- HfPtGe [No. 62]: PBEsol bulk modulus B 193 GPa
- Ta2VSnSe8 [No. 156], -3% [11-20] uniaxial strain, lateral dimensions fixed: r²SCAN+rVV10 D(E) averaged from about 0.4 eV below to about 0.4 eV above EF 0.410 states/eV per atom, spin polarization around the Fermi energy 30.54 %, max. atomic spin moment ms 1.445 μB, strain energy 8.290 meV per atom, σ (uniaxial, tension positive) -4.112 GPa
- Ba2HfSe4 [No. 139]: HSEsol calculated energy gap 1.08 eV
- Ti2NbVO8 [No. 10]: PBEsol magnetic moment 0.16 μ_B/atom
- Gd2C [No. 166], [0001] axis strained uniaxially by -3%: r2SCAN magnetic moment 5.25 μ_B/atom; vs experiment: unstrained Gd2C (anti-CdCl2-type layered rhombohedral, R-3m): saturation moment per atom 5.2 μB (single crystal, 2 K, vibrating sample magnetometry)
- RuAl2 [No. 63]: optB88-vdW atomic volume 14.2 Å³ per atom
- Cd3PbS3Se [No. 38]: r²SCANh calculated energy gap 1.66 eV
- Ga6AlN3Sb4 [No. 160]: SCAN+rVV10 (remark: doubtful: it includes the strain energy of another functional's geometry) formation energy per atom 0.15 eV per atom